- HfVB4 [#71]: r²SCAN energy of formation -0.84 eV per atom
- Li7Ag32AuF40 [#1]: r²SCAN energy of formation -1.48 eV per atom
- Ga2SiO5 [#62]: HSE energy of formation -2.30 eV per atom
- Cs2B3C13 [#191]: r²SCAN energy of formation -0.12 eV per atom
- ZnNbF6 [#148]: r²SCANh energy of formation -3.06 eV per atom
- AgInZrF8 [#2]: HSE energy of formation -2.94 eV per atom
- Ba5PtAuAl18 [#8]: r²SCAN energy of formation -0.41 eV per atom
- Al3BO6 [Pnma]: HSE energy of formation -3.00 eV per atom
- FeCo5 [Cmmm]: r²SCAN energy of formation -0.07 eV per atom
- Ta4CoSe2 [#139]: r²SCAN+rVV10 energy of formation -0.34 eV per atom
- IrGe2 [#10]: r²SCAN energy of formation -0.24 eV per atom
- Y3O2 [#164]: r²SCAN energy of formation -2.53 eV per atom
- ordered Cd0.5Zn0.5Te [#160]: r²SCAN+rVV10 energy of formation -0.50 eV per atom
- GdLuGaAlO6 [#4]: HSE energy of formation -3.09 eV per atom
- Lu2P3N7 [#113]: HSEsol energy of formation -1.33 eV per atom
- CsCu2NbS4 [#17]: r²SCAN+rVV10 energy of formation -0.99 eV per atom
- Ca4SiN4 [#2]: r²SCAN energy of formation -1.24 eV per atom
- NaLi5MgTe4 [#160]: optB86b-vdW energy of formation -0.99 eV per atom
- ScVO4 [#12]: r²SCAN+rVV10 energy of formation -3.16 eV per atom
- double perovskite Sr2NiMoO6 [#87]: r²SCAN+U energy of formation -2.50 eV per atom [experimental value: formation enthalpy -2418 kJ/mol (powder, 298.15 K, drop solution calorimetry)]
- LiMnPd14S16 [#1]: r²SCAN energy of formation -0.52 eV per atom
- Na4Li3Ag2Mg3Te8 [#1]: r²SCAN energy of formation -0.93 eV per atom
- Cu2ZnSiTe4 [#7]: HSE energy of formation -0.31 eV per atom
- Ir9HgGa8 [P4/nmm]: r²SCAN energy of formation -0.34 eV per atom
- Nb5Pd5Te2 [#115]: r²SCAN energy of formation -0.34 eV per atom
- AgBe6Au11O24 [#12]: r²SCAN+rVV10 energy of formation -0.99 eV per atom
- Mg2Zr2N [#164]: r²SCAN energy of formation -0.80 eV per atom
- Ni3AsTe2 [#194]: r²SCAN energy of formation -0.18 eV per atom
- GdTiSiO5 [#55]: r²SCAN+U energy of formation -3.35 eV per atom
- Mo7S13 [#31]: r²SCAN+D4 energy of formation -0.94 eV per atom
- BiInOF4 [P21/c]: r²SCAN+rVV10 energy of formation -2.47 eV per atom
- PdW2N3 [#187]: r²SCAN energy of formation -0.40 eV per atom